Calculated properties

CsCa2Cl5 (space group Immm); r2SCAN+rVV10; average volume per atom: 27.4 Å³/atom
triclinic yttrium selenite (Y2(SeO3)3) (space group P-1); r2SCAN; average volume per atom: 15.3 Å³/atom
orthorhombic NbFe3B2 (space group Cmmm); r2SCAN; average volume per atom: 10.2 Å³/atom
monoclinic Cs2Sc2TiS6 (space group C2/m); r2SCAN+rVV10; average volume per atom: 26.1 Å³/atom
orthorhombic CrTa4Se4 (space group Pbam); r2SCAN+rVV10; average volume per atom: 22.4 Å³/atom
orthorhombic La2InSn5 (space group Pbam); r2SCAN; average volume per atom: 27.6 Å³/atom
monoclinic N2S3O5 (space group P2_1/c); r2SCAN+rVV10; average volume per atom: 13.9 Å³/atom
monoclinic AcZnSbO5 (space group C2/c); r2SCAN; average volume per atom: 13.9 Å³/atom
trigonal Cs3Ag2CoCl9 (space group P-3m1); r2SCAN+U+rVV10; average volume per atom: 25.9 Å³/atom
Cs2URe3O12 (space group R-3m); r2SCAN+U; average volume per atom: 15.8 Å³/atom
monoclinic ThB2O5 (space group C2/c); r2SCAN; average volume per atom: 12.7 Å³/atom [experiment: volume 12.59 Å³/atom (diffraction)]
monoclinic Fe(NH3)2C2O4 (space group C2/c); r2SCAN+U+rVV10; average volume per atom: 10.2 Å³/atom [experiment: volume 10.59 Å³/atom (293 K, diffraction)]
monoclinic Mn6O5F7 (space group C2); r2SCAN+U; average volume per atom: 11.4 Å³/atom
rhombohedral NiPd3Sb12 (space group R-3); r2SCAN+rVV10; average volume per atom: 25.8 Å³/atom
monoclinic Y2V4Al3N3 (space group C2/c); r2SCAN; average volume per atom: 13.9 Å³/atom
TiPtCu (space group Cmcm); r2SCAN; average volume per atom: 14.2 Å³/atom
monoclinic Ca5MgS6 (space group C2/m); r2SCAN; average volume per atom: 22.2 Å³/atom
Heusler LuPd2In (space group Fm-3m); r2SCAN; average volume per atom: 18.5 Å³/atom
tetragonal Zn4TeSe2S (space group I-42m); r2SCAN; average volume per atom: 23.2 Å³/atom
tetragonal Y4Ru3Rh (space group P4/mmm); r2SCAN; average volume per atom: 19.6 Å³/atom
monoclinic Ba2Pd6GeTe (space group C2/m); r2SCAN; average volume per atom: 23.0 Å³/atom
Ba3Pd3Ga8 (space group Immm); r2SCAN; average volume per atom: 22.6 Å³/atom
monoclinic CaAu2Sb2 (space group P2_1/m); r2SCAN+rVV10; average volume per atom: 24.9 Å³/atom
trigonal Cs2LaTa6O3Br15 (space group P-31c); r2SCAN+rVV10; average volume per atom: 26.0 Å³/atom